Calculated properties

Calculations on rhombohedral CuAuO2 [R-3m] with r2SCAN meta-GGA yield an average DOS within approximately ±0.2 eV of the Fermi level of 0.456 states/eV per atom and an average Fermi velocity of 3.476 10⁵ m/s.
With DFT (PBEsol), we obtain for tetragonal Hf2N [P42/mnm] ((001) plane strained biaxially by +2%) a V/N of 15.5 Å³ per atom.
With r2SCAN meta-GGA, we obtain for rhombohedral H3Cu2O3I [R-3m] an average DOS within approximately ±0.4 eV of the Fermi level of 0.265 states/eV per atom, a spin polarisation in the vicinity of the Fermi level of -82.09 % and a largest atomic spin magnetic moment of 0.652 Bohr magnetons.
With MACE-MPA-0 (machine-learned potential), we obtain for TiPd [Pm-3m] (on the lattice of HfPd) a G_VRH of 16.47 GPa, a Hill-averaged Young's modulus of 45.97 GPa, an elastic constant C11 of 84.20 GPa, an elastic constant C12 of 67.40 GPa, an elastic constant C44 of 25.80 GPa and a Poisson's ratio from the Hill-averaged bulk and shear moduli of 0.395.
Calculations on orthorhombic MoMn [Cmmm] with DFT (PBEsol) yield an average DOS within approximately ±0.2 eV of the Fermi level of 1.003 states/eV per atom, an average Fermi velocity of 4.233 10⁵ m/s, a spin polarisation in the vicinity of the Fermi level of 39.09 % and a largest atomic spin magnetic moment of 1.530 Bohr magnetons.
With DFT (PBEsol), we obtain for trigonal LaAl2Ge2 [P-3m1] an average DOS within approximately ±0.2 eV of the Fermi level of 0.367 states/eV per atom, a directionally averaged bare plasma frequency of 4.390 eV, an intraband plasma frequency ωp (E ∥ ab) of 5.165 eV, a Drude plasma energy ħω_p along the c axis of 2.111 eV, a ρ0λ averaged over transport directions of 17.81 10⁻¹⁶ Ω m² and a ρ0λ within the basal plane of 13.25 10⁻¹⁶ Ω m².
Experimentally, Mg (P63/mmc) has a highest zone-centre phonon of 7.23 THz, or 241 cm⁻¹ (hcp, 290 K, Γ3+ mode, from force-constant fit to measured phonon data). With MEAM (force field), we obtain for hcp Mg [P63/mmc] (remark: without LO-TO splitting) a highest Γ-point phonon frequency of 248 cm-1.
As measured, Mg0.5Zn0.5O (alloy) has a band gap of 4.5 eV (film). Calculations on MgZnO2 [C2/m] with PBE0@PBE yield a computed energy gap of 4.52 eV.
Calculations on rhombohedral Cd2SSe [R3m] (-3% biaxial strain parallel to (0001), zero out-of-plane strain) with Stillinger-Weber (force field) (remark: without LO-TO splitting) yield a highest Γ-point phonon frequency of 381 cm-1.
When MnCo2Ge (Fm-3m) is measured, the ordered moment is 3.25 μB (for Mn, XMCD). Calculations on L21 MnCo2Ge with LAK yield an average DOS within approximately ±0.2 eV of the Fermi level of 0.384 states/eV per atom, an average Fermi velocity of 5.121 10⁵ m/s, a spin polarisation in the vicinity of the Fermi level of 30.81 % and a largest atomic spin magnetic moment of 3.319 Bohr magnetons.
With DFT (PBE), we obtain for CaPd2As2 [I4/mmm] a V/N of 19.5 Å³ per atom.
Calculations on tetragonal SnSi4C5 [I-4m2] with DFT (PBEsol) yield a G_VRH of 154.8 GPa, a Hill-averaged Young's modulus of 369.7 GPa, an elastic constant C11 of 447.0 GPa, an elastic constant C12 of 29.43 GPa and an elastic constant C13 of 129.9 GPa.
With DFT (PBE), we obtain for rhombohedral Zr2Nb3N5 [R-3m] (in the unit cell of Ti2Nb3N5) an average DOS within approximately ±0.2 eV of the Fermi level of 0.389 states/eV per atom.
Calculations on orthorhombic In4PAs2Sb [Pmm2] with DFT (PBE) yield a computed energy gap of 0.00 eV.
With DFT-LDA, we obtain for Sc2YInO6 [R3] (+1% biaxial strain in the (0001) plane) a strain energy of 2.424 meV/atom and a mean in-plane stress σ∥ (positive = tensile) of 3.470 GPa.
With DFT (PBE), we obtain for tetragonal Sr3Hf2SnO9 [P4/mmm] a V/N of 14.1 Å³ per atom.
With SCAN, we obtain for trigonal GeSi3 [P-3m1] a V/N of 20.6 Å³ per atom.
Calculations on hexagonal WMo3S8 [P-6m2] with DFT-LDA yield a me* of 0.68 mₑ.
With r2SCAN meta-GGA, we obtain for trigonal Ta2NbMoP4 [P3m1] ((0001) plane strained biaxially by +3%) a lattice constant a of 3.402 Å, a length of lattice vector c of 12.84 Å, a ρ of 8.701 g/cc, a mean NN distance of 2.530 Å, a shortest bond length from Mo to its first coordination sphere of 2.495 Å and a largest Mo–ligand distance in the first coordination shell of 2.496 Å.
Calculations on Fe7Co5Ni2 [P2/m] (-1% biaxial strain in the (001) plane) with PET-OMat-S (machine-learned potential) yield a V/N of 11.4 Å³ per atom.
Calculations on a 2D sheet of Pb2SSe (uniaxial Δa/a0 = +1%, with a the shortest lattice vector) with HSEsol yield a computed lowest direct band-gap energy E_dir of 1.738 eV.
Calculations on Mg3ZnS4 [P3m1] with DFT-LDA yield a lowest zone-centre optic mode frequency (negative when imaginary) of 52.94 cm-1, a mean clamped-ion dielectric constant of 4.612, a long-wavelength index of refraction (isotropic average) of 2.148 and a linear birefringence (e-ray index minus o-ray index) of -0.020.
With PW91, we obtain for monoclinic CdZn5S3Se3 [Cm] (remark: doubtful: it includes the strain energy of another functional's geometry) an E_f of -0.68 eV per atom.
Calculations on trigonal Al2B4N5As [P3m1] (pressure: 1.5 GPa) with PBE+D3(BJ) yield an average DOS within approximately ±0.4 eV of the Fermi level of 0.157 states/eV per atom.